cubic YOF (F4̄3m) was studied in SevenNet-l3i5 (machine-learned potential), where its formation energy per atom equals -3.8 eV per atom. Measurements on YOF (R-3m) find a formation enthalpy of -1235 kJ/mol (powder, 298 K, oxide melt drop solution calorimetry).

Within r²SCAN, hP12-WB2 (P63/mmc) (-2.4% biaxial strain in the (10-10) plane) is found to have a volume of 9 Å³ per atom. When unstrained WB2 (P63/mmc) is measured, the volume is 8.91 Å³/atom (diffraction).

Cs₅ClBr₄ (I4/m) ([100], [001] shear strain component = +3%) was studied in GGA-PBEsol, where its elastic strain energy equals 0.399 meV/atom and its shear stress σ_s equals 0.094 GPa.

Within r²SCAN, rhombohedral Al₄C₃ (under biaxial strain of +1.2% in the (112̄0) plane) is found to have a conduction-band effective mass of 0.35 m₀.